Calculated properties

Within DFT-HSE06, orthorhombic Zr3Nb3Ir2 [Pmm2, orthorhombic] (+2.25% [100]/[001] shear strain) is found to have a density of states within about 0.2 eV of the Fermi level of 0.612 states/eV per atom, an energy relative to the unstrained cell of 1.023 meV/atom and a shear stress of 0.827 GPa.
Hf3InN2 [P63/mmc] (at 16 GPa) was studied in DFT-r2SCAN (remark: doubtful), where its lattice constant c equals 19.69 Å.
Within DFT-HSE06, orthorhombic ordered Sn0.25Ge0.75Se0.75Te0.25 [Amm2, orthorhombic] is found to have a formation energy of -0.19 eV per atom.
Within DFT (LDA), Ag4Cl2IBr [Ama2] (remark: doubtful: it includes the strain energy of another functional's geometry) is found to have a formation energy of -0.40 eV per atom.
monoclinic C6H8N2Te2 [P2_1/c, monoclinic] (at 4.5 gigapascals) was studied in r2SCAN+D3(BJ)-ATM, where its volume equals 10.1 Å³ per atom.
tetragonal Ta4Os2NiPdSn4 [I-4, tetragonal] (+3% equibiaxial strain in (001)) was studied in PET-OMat-S+D3(BJ) (machine-learned potential), where its volume equals 19.9 Å³ per atom.
rhombohedral CAtN [R3m, rhombohedral] was studied in r2SCAN+D3(BJ)+SOC, where its volume equals 27.1 Å³ per atom.
Within rVV10, triclinic C10H4Cl5NO2S [P-1, triclinic] is found to have a lowest optical phonon at the zone centre (negative if imaginary) of 35.20 cm⁻¹.
orthorhombic In2GaP2As [Immm, orthorhombic] was studied in DFT-PBEsol, where its lowest optical phonon at the zone centre (negative if imaginary) equals 68.45 cm⁻¹, its reflectance at 589 nm equals 59.47 %, its refractive index at 589 nm equals 5.004, its extinction coefficient at 589 nm equals 3.653, its refractive index at 193 nm equals 1.132 and its extinction coefficient at 193 nm equals 2.329.
MgCdAgInS4 [Cm] was studied in MS0, where its median energy of the optical transitions equals 6.211 eV.
monoclinic Ba3Sr2ZnO6 [C2, monoclinic] was studied in DFT-r2SCAN (remark: doubtful), where its hole mass (harmonic mean over directions) equals 1.854 m_e.
Within DFT-PBEsol, cubic MoMnFeZn [F-43m, cubic] (-1.5% equibiaxial strain in (001)) is found to have a density of 9.408 g/cm³, a mean distance to the nearest neighbour of 2.499 Å, a shortest distance from Mn to its first shell of neighbours of 2.499 Å, a longest distance from Mn to its first shell of neighbours of 2.499 Å and a strain normal to the (001) plane of 2.057 %.
Within DFT-PBEsol, hexagonal LuNbN2 [P6_3/mmc, hexagonal] is found to have a volume of 11.4 Å³ per atom.
Within DFT-HSE06, monoclinic ScPb2TaO6 [P2_1/c, monoclinic] is found to have a density of 9.188 g/cm³, a mean distance to the nearest neighbour of 2.115 Å, a lattice constant a of 5.753 Å, a lattice constant b of 5.728 Å, a lattice constant c of 9.901 Å and a β of the conventional cell of 125.3 °.
monoclinic ordered Ba1.5Sr0.5MgSi2O7 [Cm, monoclinic] ([010] axis strained uniaxially by +2%) was studied in DFT-HSE06, where its computed smallest direct gap equals 6.329 eV, its energy relative to the unstrained cell equals 2.312 meV/atom and its uniaxial stress, positive in tension equals 2.669 GPa.
Within DFT-r2SCAN, rhombohedral RuCo3Ni3 [R3m, rhombohedral] (+2.25% biaxial (0001) strain at constant perpendicular cell length) is found to have a magnetic moment of 1.26 μB per atom.
Measurements on BiF3 (Fm-3m) at ambient pressure find a volume of 12.09 Å³/atom (295 K, diffraction). Within DFT-r2SCAN, BiF3 [P63/mmc] (at 7.5 GPa) is found to have a volume of 12.3 Å³ per atom.
Within HISS, monoclinic CoPdFe6Pt2Ni6 [Cm, monoclinic] is found to have a magnetic moment of 1.67 μB per atom.
Within DFT-PBEsol, tetragonal SrVAlS4 [P4/nbm, tetragonal] is found to have a bulk modulus of 37 GPa.
tetragonal CaIn2As [P4/mmm, tetragonal] was studied in RPA@r2SCAN, where its formation energy equals -0.44 eV per atom.
Within SevenNet-0 (machine-learned potential), RuYF6 [R-3m] is found to have a formation energy of -2.57 eV per atom.
MnCu4ZnInGa [P4/mmm] was studied in DFT-PBEsol, where its magnetic moment equals 0.42 μB per atom.
monoclinic MoTa2Nb4 [C2/m, monoclinic] was studied in DFT-r2SCAN, where its mean distance from the Mo site to its 14 nearest neighbours equals 3.011 Å.
Mg2SnZnSe4 [C2/m] was studied in PET-OMat-S+D3(BJ) (machine-learned potential), where its formation energy equals -0.82 eV per atom.
trigonal HfNb3Si2C6 [P3m1, trigonal] was studied in PET-MAD-S 1.6 (machine-learned potential), where its volume equals 13.2 Å³ per atom.
Experiment gives W (Im-3m) a Debye temperature of 405 K (calorimetric, low-temperature limit). Experiment gives W (bcc, Im-3m) a longitudinal speed of sound of 5320 m/s and a transverse speed of sound of 2870 m/s. W [Fm-3m] was studied in EAM (force field) (remark: doubtful: the cell is unstable against strain in DFT), where its longitudinal speed of sound in a polycrystal equals 3.859 km/s, its transverse speed of sound in a polycrystal equals 1.997 km/s and its elastic Debye temperature equals 256.2 K.
Within DFT-r2SCAN, monoclinic ordered In0.1Ga0.1Al0.8As0.4P0.6 [Pm, monoclinic] is found to have a volume of 21.9 Å³ per atom.
Within DFT-r2SCAN, Cs2SCl4Br2 [I4/mmm] is found to have an elastic constant C13 of 9.18 GPa, an elastic constant C33 of 17.02 GPa, an elastic constant C44 of 8.49 GPa, a Poisson's ratio (Hill average) of 0.264, a longitudinal speed of sound in a polycrystal of 2.515 km/s and a transverse speed of sound in a polycrystal of 1.425 km/s.
Within DFT-PBEsol, hexagonal ZrCr6Ge6 [P6/mmm, hexagonal] ([0001] axis strained uniaxially by -0.75%) is found to have a volume of 13.5 Å³ per atom.
Within PBEsol+DMFT, orthorhombic Fe5Pt4Pd [Pmmm, orthorhombic] is found to have a largest lasting moment of a d shell in the paramagnet of 2.647 μB and a largest instantaneous moment of a d shell of 2.849 μB.
Within DFT-PBEsol, Al5N2PAs2 [Imm2] is found to have a density of states within about 0.2 eV of the Fermi level of 0.054 states/eV per atom.
Within optB88-vdW, orthorhombic Ta11W [Cmmm, orthorhombic] is found to have a density of states within about 0.4 eV of the Fermi level of 1.241 states/eV per atom.